With PBEsol, we obtain for Nb_Sc in hexagonal Ga1 Pt1 Sc1 in P6̄m2, hexagonal (1 in 12) a density of states within about 0.4 eV of the Fermi energy of 0.580 states/eV per atom.

With HSE06, we obtain for hexagonal In6 La1 Y1 in P6̄m2, hexagonal a density of states within about 0.4 eV of the Fermi energy of 0.308 states/eV per atom.

With LDA, we obtain for Si4CGe3 in P3m1 a density of states within about 0.4 eV of the Fermi energy of 0.115 states/eV per atom.

Calculations on orthorhombic Cd4 Se1 Sn1 Te4 in Fmmm, orthorhombic with PBEsol yield a density of states within about 0.4 eV of the Fermi energy of 0.303 states/eV per atom.

Calculations on a neutral Zr vacancy in ZrCrGe in P31m (27-atom cell) with r²SCAN yield a density of states within about 0.4 eV of the Fermi energy of 0.591 states/eV per atom, a spin polarization near the Fermi level of -18.57 %, a total spin moment ms of the cell of 22.09 μB and a highest spin magnetic moment among all atomic sites of 3.073 μB.

Calculations on Si_Sn in rhombohedral Co4 Ga3 Sn1 in R3̄m, rhombohedral (1 in 4) with r2SCAN+rVV10 yield a density of states within about 0.4 eV of the Fermi energy of 0.352 states/eV per atom, a spin polarization near the Fermi level of 19.84 % and a highest spin magnetic moment among all atomic sites of 0.918 μB.

Calculations on Ti5Al2N3 in R-3m with OFR2 yield a density of states within about 0.4 eV of the Fermi energy of 0.456 states/eV per atom.

With LDA, we obtain for S_B in rhombohedral molybdenum triboride in R3̄m, rhombohedral (1 in 24) a density of states within about 0.4 eV of the Fermi energy of 0.251 states/eV per atom.

Calculations on Ag_Au in hexagonal Au2 Bi3 in P6₃/mmc, hexagonal (1 in 12) with LDA yield a density of states within about 0.4 eV of the Fermi energy of 0.388 states/eV per atom.

With PBEsol, we obtain for Ru_Rh (next to 6 Co and 6 Rh) in hexagonal Co3 Rh2 in P6̄m2, hexagonal (8.33% Ru) a density of states within about 0.4 eV of the Fermi energy of 1.245 states/eV per atom, a spin polarization near the Fermi level of -11.46 %, a total spin moment ms of the cell of 29.78 μB and a highest spin magnetic moment among all atomic sites of 1.664 μB.

Calculations on tetragonal Ba2 Cu1 Sr2 in P4/mmm, tetragonal with r2SCAN+rVV10 yield a density of states within about 0.4 eV of the Fermi energy of 1.039 states/eV per atom.

With r²SCAN, we obtain for In substituting for Ni in B20 NiSi in P213 (1 in 16) a density of states within about 0.4 eV of the Fermi energy of 0.326 states/eV per atom.

With r²SCAN, we obtain for neutral V_Co (next to 8 Co and 4 Pd) in tetragonal Co3 Pd1 in P4/mmm, tetragonal (32-atom cell) a density of states within about 0.4 eV of the Fermi energy of 0.814 states/eV per atom, a spin polarization near the Fermi level of -64.32 %, a total spin moment ms of the cell of 46.55 μB and a highest spin magnetic moment among all atomic sites of 2.101 μB.

With r²SCAN, we obtain for hexagonal Fe6 Ga1 Ge1 in P6̄m2, hexagonal a density of states within about 0.4 eV of the Fermi energy of 0.584 states/eV per atom, a spin polarization near the Fermi level of -36.01 % and a highest spin magnetic moment among all atomic sites of 2.664 μB.

With rVV10, we obtain for Ge2SbSe3 in P-1 a density of states within about 0.4 eV of the Fermi energy of 0.239 states/eV per atom.

With r2SCAN+rVV10, we obtain for neutral Hᵢ in orthorhombic Ni3 Pt1 in Cmmm, orthorhombic (32-atom cell) a density of states within about 0.4 eV of the Fermi energy of 1.101 states/eV per atom, a spin polarization near the Fermi level of -72.79 %, a total spin moment ms of the cell of 21.55 μB and a highest spin magnetic moment among all atomic sites of 0.876 μB.

With PBEsol, we obtain for HfCoSi in Pnma a density of states within about 0.4 eV of the Fermi energy of 0.685 states/eV per atom.

With LDA, we obtain for Hg_Al (site 4 of 4) in hexagonal Ag5 Al7 Cu2 in P6̄m2, hexagonal (14.3% Hg) a density of states within about 0.4 eV of the Fermi energy of 0.239 states/eV per atom.

With HSE12, we obtain for neutral V_Pd in tetragonal Cu9 Pd2 Pt1 in P4/mmm, tetragonal (48-atom cell) a density of states within about 0.4 eV of the Fermi energy of 0.221 states/eV per atom.

With LDA, we obtain for Zr2Ni4GaSb in P-3m1 a density of states within about 0.4 eV of the Fermi energy of 0.576 states/eV per atom.

Calculations on cubic Co1 Ga1 Ru1 Ta1 in F4̄3m, cubic with r2SCAN+rVV10 yield a density of states within about 0.4 eV of the Fermi energy of 0.363 states/eV per atom, a spin polarization near the Fermi level of 92.37 % and a highest spin magnetic moment among all atomic sites of 1.142 μB.

With optB88-vdW, we obtain for triclinic Ba3 Ga1 Zn3 in P1̄, triclinic a density of states within about 0.4 eV of the Fermi energy of 0.835 states/eV per atom.

Calculations on Sn substituting for As in Sc8As3SeS4 in R-3m (1 in 6) with PBEsol yield a density of states within about 0.4 eV of the Fermi energy of 0.413 states/eV per atom.

With LDA, we obtain for tetragonal Ge1 La1 Zr1 in I4/mmm, tetragonal a density of states within about 0.4 eV of the Fermi energy of 1.252 states/eV per atom.

Calculations on Hg_Al in gamma titanium aluminide (1 in 16) with HSE06 yield a density of states within about 0.4 eV of the Fermi energy of 0.583 states/eV per atom.

With SOGGA, we obtain for cubic Fe3 Ge1 in Pm3̄m, cubic a density of states within about 0.4 eV of the Fermi energy of 0.954 states/eV per atom and a highest spin magnetic moment among all atomic sites of 2.222 μB. When Fe3 Ge1 (Pm-3m) is measured, the ordered moment is 2.2 μB (for Fe, magnetization and Mossbauer spectroscopy).

Calculations on RhPtAl2 in Cmmm with WC yield a density of states within about 0.4 eV of the Fermi energy of 0.328 states/eV per atom.

With r2SCAN+SOC, we obtain for Pb substituting for In (site 4 of 6) in Au5Ag2In6Sb2 in P1 (1 in 12) a density of states within about 0.4 eV of the Fermi energy of 0.316 states/eV per atom.

With HSE06, we obtain for neutral Sc_Cu (site 3 of 3) in orthorhombic Cu5 Mg1 Sc6 in Cmmm, orthorhombic (36-atom cell) a density of states within about 0.4 eV of the Fermi energy of 0.597 states/eV per atom.

With r²SCAN, we obtain for neutral Pt_Ag in tetragonal Ag1 Hf1 Pt6 in P4/mmm, tetragonal (32-atom cell) a density of states within about 0.4 eV of the Fermi energy of 0.778 states/eV per atom.

Calculations on neutral V_Pt (site 2 of 3) in rhombohedral Pt4 Yb3 in R3̄, rhombohedral (28-atom cell) with MN12-SX yield a density of states within about 0.4 eV of the Fermi energy of 0.323 states/eV per atom.

Calculations on neutral Ag_Au in hexagonal Ag2 Au3 Sr1 in P6/mmm, hexagonal (36-atom cell) with r²SCAN yield a density of states within about 0.4 eV of the Fermi energy of 0.371 states/eV per atom.